According to DFT-r2SCAN, a (001)-oriented α-MoSi2 surface [I4/mmm] (15.6-Å-thick slab) (remark: doubtful: it includes the strain energy of another functional's geometry) has a surface energy σ of 2.4 J/m^2.
At the Stillinger-Weber (force field) level, Zn3STe2 [P3m1] shows a volume of 25 Å³/atom.
According to DFT-PBE, N substituting for O (next to 2 Nb) in Ba2ZrNbO6 [P4/mmm] (1 in 24) has a cell parameter a of 4.180 Å, a lattice parameter c of 8.338 Å, an average nearest-neighbor distance at the 2-coordinate dopant site of 2.002 Å and a per-atom volume change ΔV/V0 of 0.096 %.
At the DFT-r2SCAN level, a (001)-oriented FeNi2 surface [P2/m] (6.0-Å-thick slab) shows a calculated band gap of 0.0 eV.
According to HSE06@PBE, a free-standing 2D crystal of ordered GaTe0.5Se0.5 [P-3m1] (1L) has a calculated band gap of 1.9 eV. As measured, GaTe0.5Se0.5 (alloy, monoclinic, C2/m) has a band gap of 1.8 eV (nanostructure, photoluminescence).
According to r2SCAN+rVV10, ordered PtS0.75Se1.25 [P3m1] has a DOS within ~0.4 eV of EF of 0.172 states/eV per atom.
According to revTPSS, ordered NiPt3Ge0.5Si1.5 [Pm] (remark: doubtful: it includes the strain energy of another functional's geometry) has a formation energy from the elements of -0.5 eV per atom.
According to DFT-r2SCAN, germanium-site arsenic (site 4 of 5) in PbGe7 [Pmm2] (1 of 28 replaced) has a DOS within ~0.4 eV of EF of 0.126 states/eV per atom.
At the DFT-PBE level, Ge substituting for Al in A15 Mo3Al [Pm-3n] (1 in 8) shows a DOS within ~0.4 eV of EF of 0.472 states/eV per atom.
According to DFT-PBEsol, a (110)-oriented zincblende CdS surface (8.2-Å-thick slab) has an E_vac − E_CBM of 4.3 eV. When CdS (P63mc) is measured, the electron affinity is 4.5 eV (approximate value).
At the DFT-PBEsol level, Mo3MnAl2 [P4mm] shows a cell parameter a of 3.093 Å, a lattice parameter c of 8.950 Å, a theoretical density of 7.697 g/cc, a mean distance to the closest neighbouring atom of 2.591 Å and a shortest interatomic distance of 2.511 Å.
According to DFT-PBE, Li2MgAg3 [P-3m1] has a bulk modulus B of 49 GPa.
According to r2SCAN+D3(BJ), SnS2 [Fd-3m] (remark: doubtful: it includes the strain energy of another functional's geometry) has a formation energy from the elements of -0.6 eV per atom. In experiments on SnS2 (berndtite, P-3m1), the formation enthalpy is -40 kcal/mol.
At the HSE06@PBE level, a (100)-oriented K3AuGe4 surface [Pmmn] (16.4-Å-thick slab) shows an ionization potential (IP) of 3.3 eV.
At the RPBE level, manganese-site zinc in NaMnO2 [P2/c] (1 of 8 replaced) shows a total spin moment per cell of 3 μ_B and a maximum atom-resolved spin moment of 3.562 μ_B.
According to DFT-PBE, Ba2ZnAsBi [Ima2] has a cell parameter a of 6.932 Å, a unit cell dimension b of 7.161 Å, a lattice parameter c of 14.04 Å, a theoretical density of 5.946 g/cc, a mean distance to the closest neighbouring atom of 2.970 Å and an As–neighbour distance averaged over the 2 closest atoms of 2.612 Å.
At the DFT-PBEsol level, the (100) surface of Cd3F2Br4 [I4/mmm] (15.8 Å film) shows a mean distance to the closest neighbouring atom of 2.412 Å, a slab thickness between the outermost nuclei of 16.00 Å and a shortest interatomic distance of 2.062 Å.
According to MS2, K3Mg2CdF9 [P-3m1] (remark: doubtful: it includes the strain energy of another functional's geometry) has a formation energy from the elements of -2.9 eV per atom.
According to DFT-PBE, neutral antisite aluminum on the gallium sublattice in GaAl2N3 [P3m1] (biaxially strained by +2% in the (0001) plane ({111} in cubic notation), cell of 24 atoms, elemental reference states) has an E_f of -1.8 eV.
According to DFT-PBE, Ga4Al2P3Sb3 [P-4m2] has a cell parameter a of 4.141 Å and a lattice parameter c of 17.61 Å.
At the PET-OMAD-S (machine-learned potential) level, a (100)-oriented ε-Ti2N surface [P42/mnm] (9.8-Å-thick slab) shows a surface energy σ of 2.5 J/m^2.
According to SevenNet-0 (machine-learned potential), ordered Mg0.6Zn0.4O [C2/m] has an arithmetic mean of the Voigt and Reuss shear moduli of 77.82 GPa and a VRH-averaged elastic modulus E of 200.1 GPa.
According to r2SCAN+D3(BJ), ordered W0.5Mo0.5Te2 [Pmn21] has a calculated band gap of 0.0 eV.
At the DFT-PBEsol level, a (110)-oriented Na2CdPb surface [F-43m] (10.6-Å-thick slab) (remark: doubtful) shows a DOS within ~0.2 eV of EF of 0.211 states/eV per atom.
At the DFT-PBE level, a (010)-oriented ordered Ge0.5Si0.5O2 surface [Cc] (13.3-Å-thick slab) shows an ionization potential (IP) of 7.5 eV.
At the EAM (force field) level, a (100)-oriented NiCu surface [C2/m] (9.9-Å-thick slab) shows a surface energy σ of 1.9 J/m^2.
At the HSE06@PBE level, a neutral oxygen-site vacancy (site 2 of 2) in ordered MgGe0.5Si0.5O3 [R3] (40-atom simulation cell) shows a calculated widest gap in the density of states around EF of 3.986 eV and a calculated energy gap between occupied and unoccupied states of 3.986 eV.
At the DFT-PBEsol level, a (100)-oriented anatase TiO2 surface (5.7-Å-thick slab) (remark: doubtful: it includes the strain energy of another functional's geometry) shows a surface energy σ of 0.8 J/m^2. In experiments on TiO2 (anatase, I41/amd), the mean surface energy is 0.7 J/m².
At the WC level, Sb substituting for Se (site 5 of 5) in TiSn2SSe5 [P3m1] (1 in 20) (remark: doubtful: it includes the strain energy of another functional's geometry) shows a substitutional energy of 1.3 eV.
At the DFT-PBE level, a (100)-oriented ordered Cd0.4Hg0.6Se0.2Te0.8 surface [Imm2] (9.1-Å-thick slab) shows an ionization potential (IP) of 5.2 eV.
At the PW91 level, neutral antisite tungsten on the silicon sublattice in TaWCSi [P-1] (24-atom supercell, +1.2% in-plane biaxial strain, (001)-oriented in the ordered crystal's frame, pure-element reservoirs) (remark: doubtful: it includes the strain energy of another functional's geometry) shows an E_f of 2.3 eV.
At the DFT (LDA) level, a (11-20)-oriented wurtzite InSb surface (6.9-Å-thick slab) shows an ionization potential (IP) of 5.1 eV. When InSb (F-43m) is measured, the ionisation energy is 4.77 eV (photothreshold).